According to SevenNet-0 (machine-learned potential), trigonal Mg$_2$CdZnTe$_4$ in P3m1 (P3m1 ordered phase, 10% dissimilar pairs) has a relative energy taking the P3m1 atomic ordering with 20% unlike-species pairs as zero of 0.394 meV per atom.

At the GGA-PBE level, trigonal Zn$_4$S$_2$SeTe in P3m1 shows an incompressibility of 57 GPa.

At the SCAN level, CaSO4 in F-43m (remark: doubtful: the differences between the cells may be largely numerical noise or rounding) shows a m$_h$* (harmonic average over directions) of 4.059 m₀.

Measurements on AgTlSe2 (P-31m) at ambient pressure find a volume of 28.01 Å³/atom (diffraction). At the GGA-PBEsol level, tetragonal AgTlSe$_2$ in I$\bar{4}$2d (1.5 GPa) shows a volume per atom of 27.5 Å^3/atom.

According to optB88-vdW, orthorhombic PbGeS$_2$ in Pmc2$_1$ has a conduction-band effective mass of 0.61 m₀.

At the PBE+D3(BJ) level, Pt2Se3Te in P-3m1 (+2% biaxial strain in the (0001) plane, other dimensions held) shows a DOS near E$_F$ (about ±0.4 eV) of 0.323 states/eV per atom, a strain energy of 11.95 meV per atom and an average in-plane stress (σ$_{xx}$ + σ$_{yy}$)/2 (tensile > 0) of 4.476 GPa.

At the GGA-PBEsol level, orthorhombic Al$_4$P$_2$AsSb in Pmm2 (ε_[010] = +2%, uniaxial) shows a wavenumber of the lowest-lying optical phonon at the Brillouin zone centre (negative if imaginary) of 69.35 cm-1.

At the HSE06 hybrid DFT level, a two-dimensional structure of HfSeTe shows a theoretical min. direct gap of 1.212 eV.

At the GGA-PBE level, rhombohedral AlB$_4$N$_4$P in R3m ((0001) plane strained biaxially by +0.75%) shows an a-axis lattice constant of 2.842 Å, a unit cell dimension c of 34.83 Å, a density of 3.215 g/cm³, a mean nearest-neighbour distance of 1.635 Å, a shortest P nearest-neighbour distance of 1.832 Å and a maximum first-shell bond length around phosphorus of 1.967 Å.

As measured, LiAlO2 (P41212) at ambient pressure has a volume of 10.52 Å³/atom (diffraction). According to PBE+D3(BJ), LiAlO2 in I4/mmm (at 8 GPa) has a volume per atom of 9.8 Å^3/atom.

Measurements on RbI (rocksalt, Fm-3m) at ambient pressure find an electronic permittivity of 2.59 (long-wavelength electronic). According to GGA-PBE, RbI in P63/mmc (at 1 GPa, started as P63/mmc) has a wavenumber of the lowest-lying optical phonon at the Brillouin zone centre (negative if imaginary) of 51.66 cm-1 and a mean clamped-ion dielectric constant of 2.846.

According to DFT-LDA, Ge9Si in R3m (-2.4% biaxial strain in the (0001) plane) has a strain energy of 15.46 meV per atom and an average in-plane stress (σ$_{xx}$ + σ$_{yy}$)/2 (tensile > 0) of -5.000 GPa.

According to PW91, tetragonal CdZnTe$_2$ in P$\bar{4}$m2 has a theoretical energy band gap of 0.73 eV.

In experiments on unstrained InN (P63mc), the volume is 15.39 Å³/atom (diffraction). According to GGA-PBEsol, InN in F-43m (-1% biaxial strain in the (001) plane) has a volume per atom of 15.3 Å^3/atom.

When TiO2 (phase not stated) is measured, the bulk modulus is 215 GPa. At the CHGNet 0.3.0 (machine-learned potential) level, cubic titanium(IV) oxide in Fd$\bar{3}$m shows an incompressibility of 108 GPa.

Measurements on LaS (NaCl type, Fm-3m) at ambient pressure find a melting point of 2327 °C. At the GGA-PBEsol level, rock-salt LaS in Fm-3m (at 1 GPa) shows a DOS near E$_F$ (about ±0.2 eV) of 0.532 states/eV per atom, a Fermi velocity averaged over the Fermi surface of 7.414 10⁵ m/s and a melting temperature T$_m$ of 2638 K.